Computed values

When TaC (Fm-3m) is measured, the volume is 11.04 Å³/atom (diffraction).
Task: estimate the MS2 result for rock-salt TaC (space group Fm-3m, cubic).
Answer: cell volume per atom 11 Å³ per atom

Q: What does GGA-PBE give for Pb2ZrTiO6 (space group P4mm) (-3.6% biaxial strain in the (100) plane) (remark: doubtful)?
A: The conduction-band effective mass is 0.87 m0.

Task: estimate the GGA-PBEsol result for MnMgTe2 (space group R3m, rhombohedral) (remark: not the ground state; doubtful: it includes the strain energy of another functional's geometry).
Answer: ΔE_f -0.3 eV atom⁻¹

Task: estimate the r²SCAN result for TiW3Co8 (space group P-4m2).
Answer: mean density of states in a window of roughly ±0.4 eV centred on E_F 1.116 states/eV per atom, DOS spin polarization near E_F -23.68 % and highest spin magnetic moment among all atomic sites 1.512 μ_B

Q: What does GGA-PBE give for α-Fe2O3 (space group R-3c, rhombohedral) (remark: doubtful: the gap is so narrow that the bands may be inverted)?
A: The conduction-band effective mass is 2.74 m0.

Q: What does PET-MAD-S 1.6 (machine-learned potential) give for HgNaAsS3 (space group Cc, monoclinic)?
A: The incompressibility is 25 GPa.

Measurements on TiGe2 (Fddd) find a band gap of 0 eV (metallic, no gap).
Task: estimate the GGA-PBEsol result for TiGe2 (space group P6/mmm).
Answer: calculated energy gap 0.0 eV

Experimentally, CdSe (P63mc) has a band gap of 1.74 eV (hexagonal).
Q: What does GGA-PBE give for wurtzite CdSe?
A: The calculated direct band gap is 0.550 eV.

Task: estimate the GGA-PBEsol result for Ni2Co2SiGe (space group P3m1, trigonal).
Answer: mean density of states in a window of roughly ±0.2 eV centred on E_F 0.794 states/eV per atom and highest spin magnetic moment among all atomic sites 0.001 μ_B

Q: What does GGA-PBE give for MgNi2AgGe2 (space group Pmn21)?
A: The calculated energy gap is 0.0 eV.

Task: estimate the GGA-PBE result for Cu4ScY3 (space group Im-3m, cubic).
Answer: mean density of states in a window of roughly ±0.2 eV centred on E_F 0.664 states/eV per atom

Task: estimate the rev-vdW-DF2 result for W2SbP2 (space group P63/mmc, hexagonal).
Answer: calculated energy gap 0.0 eV

Q: What does GGA-PBE give for AlTlH4 (space group I4/mcm, tetragonal) (under biaxial strain of +4.5% in the (001) plane)?
A: The conduction-band effective mass is 0.30 m0.

In experiments on HgTe (zincblende, F-43m), the band gap is 0.0 eV (298 K, zero-gap, direct).
Q: What does HSE06@PBE give for cinnabar HgTe (space group P3121)?
A: The calculated energy gap is 0.7 eV.

Q: What does GGA-PBEsol give for CaCN2 (space group R-3m, rhombohedral) (under biaxial strain of +1% in the (0001) plane)?
A: The conduction-band effective mass is 0.61 m0.

Q: What does LDA give for CsO3Cl (space group Pmn21, orthorhombic) (under biaxial strain of +4.5% in the (100) plane)?
A: The strain energy per atom is 9.625 meV per atom and the mean in-plane stress (negative in compression) is 1.794 GPa.